{"compound": "Ga₂TaNbO₈", "space_group": "P2", "method": "PBEsol", "mean atomic volume [Å³/atom]": 10.6}
{"compound": "Ir₃Rh₂Cu₂", "space_group": "Imm2", "method": "PBEsol", "mean atomic volume [Å³/atom]": 13.2}
{"compound": "Sb₂OS₂", "space_group": "Cmc2₁", "method": "PBEsol", "mean atomic volume [Å³/atom]": 20.7, "experiment": "Sb2OS2 (P-1): volume = 22.01 Å³/atom (diffraction)"}
{"compound": "W2Mo2STe7", "space_group": "Cm", "method": "r2SCAN+rVV10", "mean atomic volume [Å³/atom]": 24.9}
{"compound": "Sn₂GeSSe₅", "space_group": "Cm", "method": "LDA", "mean atomic volume [Å³/atom]": 23.2}
{"compound": "SrMg6Al2", "space_group": "P4/mmm", "method": "MACE-MPA-0 (machine-learned potential)", "mean atomic volume [Å³/atom]": 24.3}
{"compound": "Nb", "space_group": "Cccm", "method": "r2SCAN", "mean atomic volume [Å³/atom]": 18.5, "experiment": "Nb (Im-3m): volume = 18.07 Å³/atom (diffraction)"}
{"compound": "BaPt₃As", "space_group": "Cmcm", "method": "PBEsol", "mean atomic volume [Å³/atom]": 19.8}
{"compound": "W₂S₂TeSe", "space_group": "Imm2", "method": "r2SCAN+D3(BJ)", "mean atomic volume [Å³/atom]": 20.4}
{"compound": "V₂Ni₈AlGa", "space_group": "P1̄", "method": "PBEsol", "remark": "doubtful: it relaxed to a cell whose proportions differ from the given one's by over 8%", "mean atomic volume [Å³/atom]": 11.1}
{"compound": "TiSnGe2O8", "space_group": "Immm", "method": "PBEsol", "mean atomic volume [Å³/atom]": 10.4}
{"compound": "VO₂", "space_group": "P1̄", "method": "r2SCAN", "mean atomic volume [Å³/atom]": 11.7, "experiment": "VO2 (P21/c): volume = 9.84 Å³/atom (diffraction)"}